Calculated properties

WC predicts that NbW4Mo [C2/m, No. 12] ([010] axis strained uniaxially by -1.5%) has a volume of 16 Å³/atom.

r2SCAN meta-GGA predicts that CsHS3 [P2_1, No. 4] has a volume of 28 Å³/atom.

r2SCAN meta-GGA predicts that Hf4Ga3Si5 [Cm, No. 8] has a volume of 17 Å³/atom.

GFN1-xTB (tight binding) gives Si2Ge3C [Imm2, No. 44] a volume of 19 Å³/atom.

DFT (PBEsol) gives NbC [P-62m] a volume of 12 Å³/atom. In experiments on NbC (Fm-3m), the volume is 11.16 Å³/atom (diffraction).

MS-B86bl predicts that NiPtAu8 [P4/m, No. 83] has a volume of 16 Å³/atom.

DFT (PBEsol) predicts that Hg4CdTe5 [I-4m2] has a volume of 35 Å³/atom.

PET-OMAD-S (machine-learned potential) predicts that Al2NP [Pmn21] has a volume of 15 Å³/atom.

DFT (PBEsol) predicts that Au2InGaO4 [Pnnm, No. 58] has a volume of 13 Å³/atom.

HISS predicts that CaMn2P2 [P-3m1, No. 164] ([0001] axis strained uniaxially by +0.75%) (remark: doubtful) has a volume of 21 Å³/atom.

PET-OMAD-S+D3(BJ) (machine-learned potential) gives W3MoS4Te4 [P3m1, No. 156] a volume of 20 Å³/atom.

DFT (PBEsol) predicts that BaBe2P2 [I4/mmm, No. 139] has a volume of 17 Å³/atom.

MACE-MPA-0 (machine-learned potential) predicts that MnRh2Ga [Fm-3m, No. 225] ([001] axis strained uniaxially by -1.5%) has a volume of 14 Å³/atom.

rev-vdW-DF2 predicts that CaPtP [P6_3/mmc, No. 194] has a volume of 20 Å³/atom.

HSE03 gives Y3GaSe2 [Immm] (-2% biaxial strain in the (001) plane) a volume of 24 Å³/atom.

DFT (PBEsol) gives LuAl2N3 [Imm2, No. 44] a volume of 12 Å³/atom.

DFT (PBEsol) gives ScZr2N3 [C2/m] a volume of 12 Å³/atom.

DFT (PBEsol) predicts that TaRu5Al4 [P4/mmm, No. 123] has a volume of 14 Å³/atom.

PET-OMat-S (machine-learned potential) predicts that Nb2FeNiSn2 [I-42d, No. 122] has a volume of 18 Å³/atom.

r2SCAN meta-GGA predicts that In3BP2Sb2 [Cm, No. 8] has a volume of 26 Å³/atom.

DFT (PBEsol) gives zinc-blende aluminum nitride a volume of 10 Å³/atom. Measurements on AlN (P63mc) find a volume of 10.43 Å³/atom (diffraction).

MS-B86bl gives TiMoSi2 [C2/m, No. 12] a volume of 14 Å³/atom.

PET-OMat-S (machine-learned potential) predicts that Mg3Pt2Au [P4/mmm, No. 123] has a volume of 17 Å³/atom.

r2SCAN meta-GGA predicts that Ag3TaTe4 [P-43m] has a volume of 33 Å³/atom.

DFT-LDA gives InAlSeS [P3m1, No. 156] a volume of 24 Å³/atom.

HSE06 hybrid DFT predicts that Zr3Co4Ge4 [Immm] (-0.8% biaxial strain in the (001) plane) has a volume of 14 Å³/atom.

DFT-LDA gives LiSrP [P-6m2] a volume of 21 Å³/atom.

HSE06 hybrid DFT predicts that BaSrPtO3 [C2/m] has a volume of 16 Å³/atom.

HSE06 hybrid DFT predicts that InGa5B2P8 [R3m, No. 160] has a volume of 19 Å³/atom.

PET-OMAD-S (machine-learned potential) gives Ge5Sn [I-4m2, No. 119] a volume of 25 Å³/atom.

r2SCAN meta-GGA gives NaYO2 (sodium yttrium oxide) [P6_3/mmc, No. 194] ([11-20] axis strained uniaxially by -1%) a volume of 14 Å³/atom. As measured, unstrained NaYO2 (C2/c) has a volume of 13.62 Å³/atom (diffraction).

HSE06 hybrid DFT predicts that Pb4SnSTe4 [R-3m, No. 166] ((10-10) biaxial strain, ε = -1%) has a volume of 32 Å³/atom.